First-principles data

AlGa2N3 (space group P6_3mc), +1.12% shear strain between [0001] and [11-20] | PBEsol | calculated smallest direct gap: 2.473 eV; vs experimental value: AlGa2N3 (alloy, P63mc): band gap = 4.09 eV (film, photoluminescence peak)
Re3Ir (space group I4/mmm), -2% biaxial strain in the (001) plane | PBE | volume: 14.4 Å³/atom
Sn2Ge3Si3 (space group Cm), -1.2% uniaxial strain along [100] | PBEsol | density of states within about 0.4 eV of the Fermi level: 0.069 states/eV per atom | energy relative to the unstrained cell: 1.287 meV/atom | uniaxial stress, positive in tension: -1.443 GPa
HfZr3O8 (space group Amm2), +1.5% biaxial strain in the (001) plane | PBE | lattice constant a: 3.669 Å | lattice constant b: 7.335 Å | lattice constant c: 10.48 Å | density: 6.834 g/cm³ | mean distance to the nearest neighbour: 2.089 Å | shortest distance from Hf to its first shell of neighbours: 2.079 Å
In3PAsSb (space group P3m1), +4.5% shear strain between [1-100] and [0001] | r2SCAN+D4 | calculated band gap: 0.00 eV
Mn3IrC (space group P-4m2) | r2SCAN (remark: doubtful: it includes the strain energy of another functional's geometry) | formation energy: -0.17 eV/atom
GaInAsSb (space group P3m1) | PBE | formation energy: -0.16 eV/atom
TlGaAs2 (space group P4/mmm) | PBEsol | volume: 22.0 Å³/atom
η-Ta2N3 | PET-OMAD-S (machine-learned potential) | formation energy: -1.27 eV/atom
SnTiPb2O6 (space group P4/mmm) | PBE | formation energy: -1.79 eV/atom
TiSc6Te2 (space group P-62m), on the lattice of Sc6NiTe2 | LDA | net magnetic moment: 0.01 μB/atom
GaS, freestanding sheet, +1.5% uniaxial strain in its plane, at right angles to a shortest lattice vector, other dimensions held | HSE06@PBE | electron affinity: 3.51 eV